Simulation summary

When aluminum incorporated on the silicon sublattice (site 7 of 7) in rhombohedral SnSi<sub>7</sub> [R3m] (3.57% Al doping) is calculated with PBEsol, the a is 3.928 Å, the lattice parameter c is 39.07 Å, the mean distance between the dopant and its 4 nearest neighbours is 2.461 Å and the change in average atomic volume is 0.649 %.
We ran PBEsol on sulfur incorporated on the phosphorus sublattice in hexagonal WP (tungsten phosphide) [P-6m2] (12.5% S doping) and found that its a is 3.214 Å, its lattice parameter c is 3.192 Å, its mean distance between the dopant and its 6 nearest neighbours is 2.448 Å and its change in average atomic volume is -0.104 %.
When orthorhombic NbN (niobium nitride) [Amm2] (-0.75% biaxial strain in the (11-20) plane) is calculated with PBE, the a is 2.859 Å, the lattice parameter b is 2.973 Å and the lattice parameter c is 5.088 Å.
When Al5GaNP2As3 [Cm] is calculated with r2SCAN, the a is 14.14 Å, the lattice parameter b is 3.843 Å and the lattice parameter c is 9.077 Å.
When rhombohedral CdBe<sub>4</sub>S<sub>3</sub>Se<sub>2</sub> [R3m] is calculated with PBEsol, the a is 3.618 Å and the lattice parameter c is 45.31 Å.
When tantalum incorporated on the tungsten sublattice in ReO3-type tungsten(VI) oxide (25% Ta doping) is calculated with PBEsol, the a is 3.823 Å, the mean distance between the dopant and its 6 nearest neighbours is 1.953 Å and the change in average atomic volume is 2.346 %.
We ran PBEsol on rhombohedral Zr<sub>3</sub>C<sub>2</sub> [R-3c] and found that its a is 5.704 Å and its lattice parameter c is 16.06 Å.
We ran PBEsol on B substituting for C in TaNbCN [P3m1] (1 in 9) and found that its a is 2.983 Å, its lattice parameter c is 5.709 Å, its mean distance between the dopant and its 6 nearest neighbours is 2.250 Å and its change in average atomic volume is 0.605 %.
We ran PBEsol on trigonal SnGeSi [P3m1] and found that its a is 4.163 Å, its lattice parameter c is 10.22 Å, its density is 4.751 g/cc, its average nearest-neighbor distance ⟨d<sub>NN</sub>⟩ is 2.512 Å and its closest contact distance among atoms other than hydrogen is 2.407 Å.
When Nb<sub>2</sub>CAs MAX phase [P6<sub>3</sub>/mmc] is calculated with r2SCAN, the a is 3.344 Å and the lattice parameter c is 11.87 Å. In experiments on it, a = 3.322, c = 11.911 Å (293 K, powder XRD).
We ran PBEsol on Li substituting for Cd (site 3 of 5) in Cd5SeTe4 [Cm] (1 in 15) and found that its a is 7.829 Å, its lattice parameter b is 4.522 Å, its lattice parameter c is 18.65 Å, its mean distance between the dopant and its 4 nearest neighbours is 2.680 Å and its change in average atomic volume is -1.330 %.
We ran PBE on tetragonal RhCuAl<sub>4</sub> [I422] and found that its a is 6.030 Å, its lattice parameter c is 5.051 Å, its density is 4.962 g/cc, its average nearest-neighbor distance ⟨d<sub>NN</sub>⟩ is 2.565 Å and its min. internuclear distance is 2.526 Å.
We ran PBEsol on Ni [Fm-3m] and found that its a is 3.462 Å, its density is 9.397 g/cc, its average nearest-neighbor distance ⟨d<sub>NN</sub>⟩ is 2.448 Å and its average bond length from Ni to its 12 closest atoms is 2.448 Å. As measured, Ni (Fm-3m) has a = 3.524 Å (face-centered cubic, 300 K) and a density of 8.9 g/cm³ (fcc, 298 K).
We ran PBEsol on Ga substituting for Pt (site 1 of 3) in Pt3PdSi4 [Pmc21] (16.7% Ga) and found that its a is 3.619 Å, its lattice parameter b is 12.03 Å, its lattice parameter c is 5.523 Å, its mean distance between the dopant and its 10 nearest neighbours is 2.708 Å and its change in average atomic volume is 1.427 %.
We ran PBE on Al1 As3 B1 In1 [#156] and found that its a is 3.941 Å and its lattice parameter c is 9.908 Å.
When rock-salt YS [Fm-3m] is calculated with r2SCAN, the a is 5.523 Å, the density is 4.768 g/cc, the average nearest-neighbor distance ⟨d<sub>NN</sub>⟩ is 2.762 Å and the min. internuclear distance is 2.762 Å. Measurements on it find a = 5.466 Å (NaCl type) and a density of 4.95 g/cm³.
When a film with its surfaces parallel to the (110) planes of HgS (mercury sulfide) (ca. 10 Å thick) is calculated with PBEsol, the a is 4.164 Å, the lattice parameter b is 5.889 Å, the average nearest-neighbor distance ⟨d<sub>NN</sub>⟩ is 2.499 Å and the z<sub>max</sub> − z<sub>min</sub> of the atomic positions is 8.651 Å.
We ran PBE on rhombohedral NiO (nickel(II) oxide) [R-3m] (-3% biaxial strain in the (0001) plane) and found that its a is 2.881 Å and its lattice parameter c is 7.485 Å. Experimentally, unstrained NiO (NaCl type, rhombohedrally distorted, R-3m) has a = 4.18 Å.
We ran PBE on L11 PtCu [R-3m] and found that its a is 2.730 Å and its lattice parameter c is 12.95 Å. In the lab, PtCu (R-3m) shows a = 2.7, c = 12.9 Å (L1_1 (rhombohedral, ordered)).
We ran PBEsol on orthorhombic AuSn<sub>2</sub>Sb<sub>2</sub> [Aea2] and found that its a is 6.567 Å, its lattice parameter b is 12.07 Å, its lattice parameter c is 6.406 Å, its density is 8.869 g/cc, its average nearest-neighbor distance ⟨d<sub>NN</sub>⟩ is 2.877 Å and its min. internuclear distance is 2.873 Å.
When Zn substituting for Ni in CoNiAl3 [R3m] (25% Zn) is calculated with PBEsol, the a is 2.752 Å, the lattice parameter c is 30.85 Å, the mean distance between the dopant and its 12 nearest neighbours is 2.667 Å and the change in average atomic volume is 1.641 %.
We ran rev-vdW-DF2 on rhombohedral MnBi<sub>2</sub>S<sub>2</sub>Te<sub>2</sub> [R3m] and found that its a is 4.109 Å, its lattice parameter c is 39.09 Å, its density is 6.906 g/cc, its average nearest-neighbor distance ⟨d<sub>NN</sub>⟩ is 2.822 Å and its average spacing between adjacent layers is 13.03 Å.
We ran r2SCAN on a sheet of CdBr2 and found that its a is 4.012 Å and its z<sub>max</sub> − z<sub>min</sub> of the atomic positions is 3.124 Å.
When trigonal ZrTiBr<sub>2</sub> [P3m1] is calculated with PBE+D3(BJ), the a is 3.337 Å, the lattice parameter c is 9.303 Å, the density is 5.534 g/cc, the average nearest-neighbor distance ⟨d<sub>NN</sub>⟩ is 2.683 Å and the average spacing between adjacent layers is 9.303 Å.